Simulation summary

## SmGaSb2 (C2221)
DFT-r2SCAN results
volume: 26 Å³/atom
measured: volume 25.77 Å³/atom (295 K, diffraction)

## LiKS (P2$_1$3)
DFT-r2SCAN results
density: 1.82 g/cm³
energy above competing phases: 68 meV/atom
cohesive energy: 3.15 eV/atom

## PbB$_2$F$_8$ (C2)
DFT-r2SCAN results
density: 3.91 g/cm³
cohesive energy: 4.99 eV/atom

## Au$_5$RbCs$_4$ (P4/m)
HSEsol results
theoretical least direct gap: 1.62 eV
density: 7.26 g/cm³
energy above competing phases: 43 meV/atom

## Ag3NbSe4 (P-43m), gap: HSE06, wavelength: 589, thickness: 500
r2SCAN+rVV10 results
theoretical Kane energy of the transition across the least direct gap: 0.00 eV

## ThO2 (P42/mnm)
DFT-r2SCAN results
net magnetic moment: 0.0 μB/atom

## H3B7O9 (R3)
DFT-PBE results
volume: 27 Å³/atom

## Zn$_6$Zr$_2$Na (P6/mmm)
DFT-r2SCAN results
density: 5.97 g/cm³
energy above competing phases: 53 meV/atom
cohesive energy: 2.59 eV/atom
states at Fermi level: 0.65 per eV per atom

## rock-salt SrO (Fm$\bar{3}$m)
HSEsol results
theoretical band gap: 4.7 eV
measured: band gap 5.7 eV

## LiB$_3$O$_5$ (P2$_1$)
DFT-PBE results
volume: 7 Å³/atom
measured: LiB3O5 (Pna21): volume 8.98 Å³/atom (123 K, diffraction)

## AgNa$_2$SbI$_6$ (R3)
HSE06, on r2SCAN's cells results
HSE06 gap's slope with pressure: 34.7 meV per GPa

## Te$_{11}$Cl$_2$ (C2)
r2SCAN+D4 results
formation energy: -0.1 eV/atom

## NaCs$_2$SbBr$_6$ (Fm$\bar{3}$m)
DFT-r2SCAN results
net magnetic moment: 0.0 μB/atom

## CoTaTi (Fddd)
DFT-PBE results
density: 10.48 g/cm³
cohesive energy: 6.39 eV/atom
states at Fermi level: 1.19 per eV per atom

## Pt$_2$CoNaO$_6$ (P6$_3$/mcm)
DFT-r2SCAN results
net magnetic moment: 0.0 μB/atom

## PaAu2 (P6/mmm)
DFT-r2SCAN results
formation energy: -0.6 eV/atom

## CoNiKSe$_2$ (C222)
DFT-r2SCAN results
density: 5.02 g/cm³
energy above competing phases: 28 meV/atom
states at Fermi level: 0.12 per eV per atom

## NbLu$_2$NaO$_6$ (P2$_1$)
DFT-HSE06 results
volume: 12 Å³/atom

## Mo$_6$NaKSe$_6$ (P$\bar{6}$)
DFT-r2SCAN results
formation energy: -0.8 eV/atom

## RhSrP (P6$_3$/mmc)
DFT-PBEsol results
density: 5.86 g/cm³
states at Fermi level: 0.94 per eV per atom

## NaNpO3 (Im-3)
DFT-r2SCAN results
formation energy: -2.9 eV/atom

## PbZnCa (P6$_3$/mmc)
DFT-r2SCAN results
formation energy: -0.4 eV/atom

## InTh (Pm$\bar{3}$m)
DFT-r2SCAN results
largest atomic moment: 0.32 μB
magnetisation: 0.13 T
size of the spin polarisation at Fermi level: 39 %
lead of parallel spins over the best other order: 23.4 meV per magnetic atom

## Na$_7$K$_5$O$_6$ (P1)
DFT-HSE06 results
theoretical band gap: 3.1 eV

## MoTl$_2$KF$_6$ (Fm$\bar{3}$m)
DFT-HSE06 results
theoretical band gap: 2.2 eV

## NiFe$_6$MnN$_2$ (Fm$\bar{3}$m)
DFT-r2SCAN results
density: 7.25 g/cm³
energy above competing phases: 124 meV/atom
cohesive energy: 4.60 eV/atom
states at Fermi level: 0.68 per eV per atom

## Li2CuBN2 (P42/mnm)
DFT-HSE06 results
theoretical least direct gap: 3.67 eV

## LiAlSe2 (Pmc21, orthorhombic)
HSEsol results
theoretical band gap: 3.3 eV
measured: LiAlSe2 (Pna21): band gap 3.6 eV (powder, optical band gap)

## NiFe (I4$_1$/amd)
DFT-r2SCAN results
volume: 11 Å³/atom
measured: NiFe (P4/mmm): volume 11.49 Å³/atom (diffraction)

## SrLi$_2$P$_4$O$_{12}$ (C2)
DFT-PBEsol results
density: 2.81 g/cm³

## α-AlNa$_3$H$_6$
AFQMC on cohesion (with the RPA's size correction) results
cohesive energy by AFQMC: 2.37 eV per atom
share of the cohesive energy that comes from correlation: 28 %

## Bi4O5Se (P2/c)
r2SCAN+rVV10 results
volume: 18 Å³/atom